Computed values

crystal & symmetry & case & method & result \\
\hline
LuSc$_2$Ge$_3$ & Cmcm, orthorhombic & - & r2SCAN meta-GGA & mass per unit volume 6.78 g/cm3; decomposition energy ΔE$_d$ (compound minus competing phases) 6 meV per atom; cohesive energy of the solid 4.89 eV/atom; DOS at the Fermi level 0.44 per eV per atom \\
Mg$_2$BN$_2$F & P$\bar{6}$m2, hexagonal & - & r2SCAN+rVV10 & mass per unit volume 2.27 g/cm3; decomposition energy ΔE$_d$ (compound minus competing phases) 69 meV per atom; cohesive energy of the solid 5.18 eV/atom \\
Pb$_{26}$BeS$_{27}$ & I4/mmm, tetragonal & - & r2SCAN+rVV10 & formation energy per atom -0.6 eV/atom \\
Sr$_9$Lu$_3$ScGa$_2$O$_{18}$ & P$\bar{3}$c1, trigonal & - & an estimate of Ce³⁺'s light (PBEsol ΔSCF and a learned potential's force constants) & Ce(III) luminescence Stokes shift (est.) 0.19 eV; estimated bandwidth of each component of the Ce³⁺ emission doublet at room temperature 188 meV \\
NiIrGe$_2$(110) surface & Pmc2$_1$, orthorhombic & - & RPA, on RPBE's structures & adsorption energy ΔE$_{ads}$ of H at the random-phase approximation (RPA) level -0.31 eV \\
KYZrO$_4$ & P$\bar{4}$2$_1$m, tetragonal & - & HSE06 hybrid DFT & theoretical bandgap 5.0 eV \\
WMoO6 & Pnma & - & r2SCAN+U & formation energy per atom -2.0 eV/atom \\
SrHfN2 & P4/nmm & - & HSE06 hybrid DFT & theoretical bandgap 2.6 eV \\
SnF$_4$ (tin tetrafluoride) & I4/mmm, tetragonal & $\mathrm{Ta_{Sn}}$ & the study of a defect (r2SCAN+rVV10, against HSE06's band edges, with one trapped carrier's self-interaction removed) & energy of formation of the defect with the Fermi energy at the gap centre, in the growth limit that favours it -0.76 eV \\
MnAuS$_2$ & P$\bar{6}$m2, hexagonal & - & r2SCAN meta-GGA & bulk modulus B$_0$ 71 GPa \\
InGaAl2O6 & C2/c & - & r2SCAN meta-GGA & magnetic moment per atom 0.0 μ_B/atom \\
orthorhombic lanthanum yttrium oxide & Pnma, orthorhombic & - & DFT (PBEsol) & formation energy per atom -3.5 eV/atom \\
Ni2Pt9CuZn3Al & P4/mmm & (101) surface & r2SCAN meta-GGA & surface energy γ 1.6 J m-2 \\
Ta$_3$Zn$_2$N$_2$ & P6$_3$/mmc, hexagonal & - & r2SCAN meta-GGA & formation energy per atom -0.7 eV/atom \\
Fe$_3$PtN(310) surface & Pm$\bar{3}$m, cubic & - & r2SCAN meta-GGA & workfunction 4.2 eV \\
KMnZnAs$_2$(001) surface & I$\bar{4}$m2, tetragonal & - & r2SCAN meta-GGA & workfunction 2.0 eV \\
YPd$_2$Si(211) surface & Pnma, orthorhombic & - & DFT (PBEsol) & surface energy γ 1.6 J m-2 \\
PtCu$_8$ & I4/mmm, tetragonal & - & r2SCAN meta-GGA & atomic volume 12 Å³/atom \\
AcS & Fm-3m & - & r2SCAN+rVV10 & magnetic moment per atom 0.0 μ_B/atom \\
Ni4GaSi7 & Cm & - & r2SCAN meta-GGA & modulus of rigidity 96 GPa; tensile modulus 242 GPa \\
Sr$_4$CaMgAl$_4$N$_8$ & C2, monoclinic & - & r2SCAN meta-GGA & atomic volume 14 Å³/atom \\
cubic STO & Pm$\bar{3}$m, cubic & ion: H, by: interstitial, directions: 3 & a search for hops corrected in HSE06 (with a learned potential, which alone relaxed some or all structures) & HSE06-calculated migration energy E$_m$ for 3D diffusion of H_i 0.30 eV \\
UHf$_3$C$_4$ & Cmmm, orthorhombic & - & DFT (PBEsol) & bulk modulus B$_0$ 242 GPa \\
CuMg$_8$Hg$_2$MoTe$_{12}$ & P1, triclinic & - & r2SCAN+rVV10 & mass per unit volume 4.85 g/cm3; decomposition energy ΔE$_d$ (compound minus competing phases) 127 meV per atom; cohesive energy of the solid 2.97 eV/atom \\